DFT results

ZnAlSbTe in No. 31
functional: DFT-HSE06
computed band gap: 2.18 eV

TmNiC2 in No. 38
functional: DFT-r2SCAN
remark: 4f levels left out
computed band gap: 0.00 eV

Li2NdAgOTeS in No. 59
functional: r²SCAN+rVV10
remark: 4f levels left out
computed band gap: 2.14 eV

Li8Te3S in No. 139
functional: DFT-HSE06
computed band gap: 3.22 eV

Si2O3 in R32
functional: r²SCAN+rVV10
computed band gap: 4.87 eV

TiTaP2 in No. 166
functional: DFT-r2SCAN
computed band gap: 0.00 eV

LiSr7Bi3Te3 in No. 146
functional: DFT-HSE06
computed band gap: 1.73 eV

Lu2Si2O7 in Fd-3m
functional: DFT-HSE06
computed band gap: 6.99 eV
measured: Lu2Si2O7 (C2/m): optical gap 7.15 eV (10 K, exciton peak in synchrotron VUV luminescence excitation)